Simulation summary

According to GW (G0W0@PBE), Ge2HfZrO6 in P4/mmm, #123 (at 10 GPa) has a calculated band gap of 1.96 eV.
According to revPBE+D3, sodium indate (NaInO2) in R-3m, #166 (+1.6% biaxial strain in the (0001) plane) (remark: doubtful) has a hole mass (harmonic mean over directions) of 1.911 m_e.
At the HSE06@PBE level, Ga2SeS in P-6m2, #187 (-2% uniaxial strain along [1-100]) shows a calculated smallest direct gap of 2.002 eV.
At the PET-MAD-S 1.6 (machine-learned potential) level, LiCuAl2 in P-3m1, #164 shows a lowest optical phonon at the zone centre (negative if imaginary) of 171.9 cm⁻¹.
According to DFT-PBEsol, TiVFe2 in P4/mmm (+1.2% uniaxial strain along [001]) has a density of states within about 0.2 eV of the Fermi level of 0.923 states/eV per atom, a mean Fermi velocity of 2.528 10⁵ m/s, a spin polarisation near the Fermi level of 57.55 %, a largest spin moment on one atom of 0.519 μB, an energy relative to the unstrained cell of 1.041 meV/atom and a uniaxial stress, positive in tension of 2.429 GPa.
According to DFT-r2SCAN, Ba2HfPbO6 in P4/mmm, #123 (-1.2% uniaxial strain along [001]) has a volume of 15.0 Å³ per atom.
At the DFT-PBEsol level, Ta3Nb3C2N4 in Cm, #8 (-1% biaxial strain in the (001) plane) shows a longest distance from C to its first shell of neighbours of 2.211 Å and a strain normal to the (001) plane of 0.760 %.
According to DFT-PBEsol, calcium manganese oxide (CaMnO3) in R-3, #148 has a calculated smallest direct gap of 1.628 eV. Measurements on CaMnO3 (Pnma) find a band gap of 1.55 eV (onset of optical conductivity).
At the DFT-r2SCAN level, Ga2Al2SiO8 in Cm, #8 (+1.5% biaxial strain in the (001) plane) shows a lattice constant a of 12.24 Å, a lattice constant b of 2.945 Å, a lattice constant c of 9.165 Å, a density of 4.368 g/cm³, a mean distance to the nearest neighbour of 1.799 Å and a shortest distance from Ga to its first shell of neighbours of 1.821 Å.
According to DFT-PBEsol, Ti3Co3Ge2Si in P-62m, #189 (+1% biaxial strain in the (0001) plane) has a volume of 13.1 Å³ per atom.
According to DFT-PBEsol, SrCaC2O6 in Pmc21, #26 (+2.25% biaxial strain in the (001) plane) has an electron effective mass of 1.13 electron masses.
At the LDA+U level, TiCu3O4 in P2/m, #10 shows a largest spin moment on one atom of 0.684 μB.
According to PET-OMat-S (machine-learned potential), chromium monoantimonide (CrSb) in Cmcm, #63 has an energy relative to the P63/mmc structure of -0.53 meV/atom.
At the MACE-MPA-0 (machine-learned potential) level, Hf4AgZnAl6 in C2/m, #12 shows a bulk modulus of 138 GPa.
At the PET-OMat-S (machine-learned potential) level, ilmenite cadmium metastannate in R-3, #148 (+3% uniaxial strain along [0001]) shows a volume of 13.8 Å³ per atom.
At the RPBE level, Cs2ClI in R-3m, #166 shows a volume of 57.4 Å³ per atom.